Simulation summary

According to r2SCAN+rVV10, BiMnRu2 in Fm-3m, #225 has a total magnetic moment per atom of 1.04 μ_B/atom.
At the GGA-PBEsol level, Fe2Pd in Fd-3m, #227 shows a total magnetic moment per atom of 1.62 μ_B/atom.
At the GGA-PBEsol level, Co8Pd in I4/mmm, #139 (+3% biaxial strain in the (001) plane, other dimensions held) shows a total magnetic moment per atom of 1.54 μ_B/atom.
At the r2SCAN+rVV10 level, BrCl5Cs2Mn in I4mm, #107 shows a total magnetic moment per atom of 0.33 μ_B/atom.
According to GGA-PBEsol, Bi2Fe in Pnnm, #58 (remark: doubtful: it relaxed to a cell whose proportions differ from the given one's by over 8%) has a total magnetic moment per atom of 0.38 μ_B/atom.
At the SOGGA level, CoNiS2 in P-4m2, #115 (remark: not the ground state) shows a total magnetic moment per atom of 0.33 μ_B/atom.
According to HSEsol, GaMo2Ni in F-43m, #216 (on the lattice of Fe2NiGa) has a total magnetic moment per atom of 0.25 μ_B/atom.
At the GGA-PBEsol level, BaIrO6Pd in P312, #149 shows a total magnetic moment per atom of 0.30 μ_B/atom.
According to PBEsol+SOC, Co2FeNNi in P4/mmm, #123 (on the lattice of FeCo2PdN) has a total magnetic moment per atom of 1.24 μ_B/atom.
According to BLYP, CoCu7 in Fm-3m (remark: not the ground state) has a total magnetic moment per atom of 0.12 μ_B/atom.
At the optPBE-vdW level, Al2Co2Ni in R3m, #160 shows a total magnetic moment per atom of 0.37 μ_B/atom.
At the TM level, F2FeO2Sr2 in I4/mmm, #139 shows a total magnetic moment per atom of 0.51 μ_B/atom.
At the MS0 level, Co2PdPt5 in I4/mmm (+2.4% uniaxial strain along [001], other dimensions held) shows a total magnetic moment per atom of 0.80 μ_B/atom.
At the r²SCAN level, Fe2O5Sr3 in Immm, #71 (at 4 GPa) shows a total magnetic moment per atom of 0.71 μ_B/atom.
According to GGA-PBEsol, FeMn2Sn in F-43m, #216 (remark: doubtful) has a total magnetic moment per atom of 0.50 μ_B/atom. Experimentally, FeMn2Sn (alloy, P63/mmc) has a saturation moment per atom of 1.045 μB (5 K, neutron powder diffraction).
According to TM, FeB-type MnB in Pnma (-2% biaxial strain in the (100) plane) has a total magnetic moment per atom of 0.95 μ_B/atom. In experiments on unstrained MnB (Pnma), the saturation moment per atom is 0.96 μB (extrapolated to 0 K).
At the BLYP level, AlNi7 in I4/mmm, #139 shows a total magnetic moment per atom of 0.31 μ_B/atom.
At the MVS level, ordered FrMnBr0.5Cl2.5 in Amm2, #38 (+2.4% uniaxial strain along [100]) (remark: not the ground state) shows a total magnetic moment per atom of 1.00 μ_B/atom.
According to GGA-PBEsol, CrS2Sn in R-3m, #166 (remark: not the ground state) has a total magnetic moment per atom of 0.71 μ_B/atom.
According to GGA-PBEsol, InPdTi in Cmcm, #63 (on the lattice of HfPdIn) has a total magnetic moment per atom of 0.05 μ_B/atom.
At the r²SCAN level, B2Fe2In in Cmmm, #65 (remark: not the ground state) shows a total magnetic moment per atom of 0.59 μ_B/atom.
According to PBEsol+SOC, CuNbNi2 in P4/mmm, #123 (on the lattice of NbIr2Cu) has a total magnetic moment per atom of 0.42 μ_B/atom.
At the r2SCAN+D3(BJ) level, KOsF6 (potassium hexafluoroosmate(V)) in R-3m, #166 shows a total magnetic moment per atom of 0.38 μ_B/atom.
At the PBEsol+U level, PrScPt2Zn in F222 shows a total magnetic moment per atom of 0.43 μ_B/atom.
At the r2SCAN+rVV10 level, Mn6SSe2Te3 in Pm, #6 (on the lattice of Mg6SSe2Te3) shows a total magnetic moment per atom of 2.50 μ_B/atom.
According to AM05, F2Fe2OPb2S2 in I4/mmm, #139 (at 6 GPa) has a total magnetic moment per atom of 0.82 μ_B/atom.
At the r²SCAN level, CN3TaTi3 in P3m1, #156 (on the lattice of TaW3CN3) shows a total magnetic moment per atom of 0.08 μ_B/atom.
According to r²SCAN, PbRhCl6 in R-3m (on the lattice of BaRhCl6) has a total magnetic moment per atom of 0.12 μ_B/atom.
According to PBEsol+SOC, CrNaS4Ti in Cm, #8 has a total magnetic moment per atom of 0.43 μ_B/atom.
According to M06-SX, MnAl (manganese aluminum) in Pm-3m, #221 has a total magnetic moment per atom of 1.84 μ_B/atom.
At the N12 level, NiPt2W in I-4m2, #119 (on the lattice of TaPt2Ni) shows a total magnetic moment per atom of 0.00 μ_B/atom.
At the HSE03 level, AlH6Mn in R-3, #148 (remark: doubtful: it relaxed to a cell whose proportions differ from the given one's by over 8%) shows a total magnetic moment per atom of 0.50 μ_B/atom.